Calculated properties

PBEsol run on TiFe4In in F-43m, +0.8% biaxial strain in the (111) plane (remark: doubtful) finished: strain energy Es = 1.646 meV/atom, average in-plane stress (σxx + σyy)/2 (tensile > 0) = 2.649 GPa
PBEsol+SOC run on CaFe2Si2 in I4/mmm, #139, -3% uniaxial deformation along [001] finished: net spin moment = 0.00 μB/atom
MACE-MPA-0 (machine-learned potential) run on Sr2CuN2O8 in C2/m, #12 finished: V/N = 13.8 Å³ per atom
r2SCAN run on ScZr4In in Cmmm finished: E_f = -0.20 eV/atom
LDA run on AgLaO2 in R-3m, #166 (remark: doubtful: it includes the strain energy of another functional's geometry) finished: E_f = -2.36 eV/atom
Tersoff (force field) run on Si2C3 in C2/m, #12, -1% uniaxial deformation along [100] (remark: doubtful: it relaxed to a cell whose proportions differ from the given one's by over 8%) finished: strain energy Es = 74.62 meV/atom, uniaxial stress (tension positive) = -0.671 GPa
HSE06 run on PbZn3SSe3 in Pmm2, #25, +1% uniaxial deformation along [010] finished: V/N = 25.6 Å³ per atom
r2SCAN run on americium(III) oxybromide, ultrathin sheet, under an in-plane biaxial strain of +1.5% (remark: doubtful) finished: lowest zone-center optical phonon frequency (negative if imaginary) = 59.47 cm^-1
r2SCAN run on orthorhombic tungsten monophosphide, [001], [100] shear strain component = +5.4% finished: density of states within about 0.2 eV of the Fermi energy = 0.373 states/eV per atom, strain energy Es = 23.91 meV/atom, shear stress σs = 9.544 GPa
PBEsol run on Ti3VCN in Amm2, #38 finished: density of states within about 0.2 eV of the Fermi energy = 0.496 states/eV per atom
PBEsol run on CdGa2 in I4/mmm, #139, in the InGa2 lattice finished: density of states within about 0.2 eV of the Fermi energy = 0.399 states/eV per atom, Fermi velocity averaged over the Fermi surface = 11.69 10⁵ m/s, elastic stiffness constant C11 = 33.72 GPa, elastic stiffness constant C12 = 40.98 GPa, elastic stiffness constant C13 = 44.98 GPa, elastic stiffness constant C33 = 45.15 GPa
MACE-MPA-0 (machine-learned potential) run on CoIrNi2Cu2 in C2/m, #12 finished: V/N = 12.0 Å³ per atom
HSE06 run on ScSbS in P4/nmm, +3% uniaxial strain along [001] finished: computed bandgap = 0.00 eV
HSE03 run on CrCo in P4/mmm, #123 finished: density of states within about 0.2 eV of the Fermi energy = 0.447 states/eV per atom, Fermi velocity averaged over the Fermi surface = 6.844 10⁵ m/s
r2SCAN run on VCo4Ge6 in I-42m, #121 finished: net spin moment = 0.30 μB/atom
r2SCAN+D3(BJ)-ATM run on A15 Nb3Al in Pm-3n finished: E_f = -0.22 eV/atom [experiment: formation enthalpy = -77 kJ/mol, or -0.2 eV/atom (powder, 298 K, Knudsen effusion vapour pressure)]
PBEsol run on Zr5In2Sn in I4/mmm, #139 finished: density of states within about 0.2 eV of the Fermi energy = 0.872 states/eV per atom
PBEsol+DMFT run on Mn3Sn in Fm-3m, #225 (remark: not the ground state) finished: highest long-lived on-site d-electron moment in the paramagnetic (PM) phase = 3.081 Bohr magnetons, maximum equal-time d-shell moment = 3.344 Bohr magnetons
PET-MAD-S 1.6+D3(BJ) (machine-learned potential) run on Sr2MgCl6 in C2/m, #12 finished: lowest zone-center optical phonon frequency (negative if imaginary) = 57.26 cm^-1
r2SCAN run on Cd5ZnS3Te3 in Cm finished: hole effective mass mh* harmonically averaged over directions = 0.298 m_e
PBEsol run on SnGe2Si3N8 in Pm finished: V/N = 12.0 Å³ per atom
mBJ run on LuSiO in R-3m, #166 (remark: doubtful) finished: effective mass of electrons = 0.31 m_e
r2SCAN run on MgCdHg2Se4 in R3m, #160 finished: elastic stiffness constant C33 = 79.13 GPa, elastic stiffness constant C44 = 13.07 GPa, νH = 0.365, aggregate compressional wave velocity VP = 3.370 km/s, vt (polycrystal) = 1.555 km/s, elastic Debye temperature θD = 170.6 K
SOGGA run on MoRh in Pmma, #51 finished: V/N = 14.1 Å³ per atom
SevenNet-l3i5 (machine-learned potential) run on Ba2UMgS6 in Fm-3m, #225 finished: lowest zone-center optical phonon frequency (negative if imaginary) = -75.97 cm^-1
r2SCAN run on V6Cr5Zn in Immm finished: V/N = 12.4 Å³ per atom
PBEsol+SOC run on VMnAl2 in P4/mmm finished: net spin moment = 0.56 μB/atom
SevenNet-0 (machine-learned potential) run on ZrNi2Cu in I4/mmm, #139 finished: lowest zone-center optical phonon frequency (negative if imaginary) = 134.6 cm^-1
HSE06 run on 1:2 ordered perovskite barium magnesium tantalum oxide, pressure: 6 GPa finished: effective mass of electrons = 0.65 m_e
MS-B86bl run on WIr2Co in Amm2, #38 finished: density of states within about 0.2 eV of the Fermi energy = 0.501 states/eV per atom, spin polarization near EF = 14.83 %, maximum local spin moment = 1.289 Bohr magnetons
rSCAN run on Sn2As2Te5 in P-3m1 finished: computed bandgap = 0.20 eV
PBEsol run on TlBiCl6 in R-3m, #166 finished: computed bandgap = 0.32 eV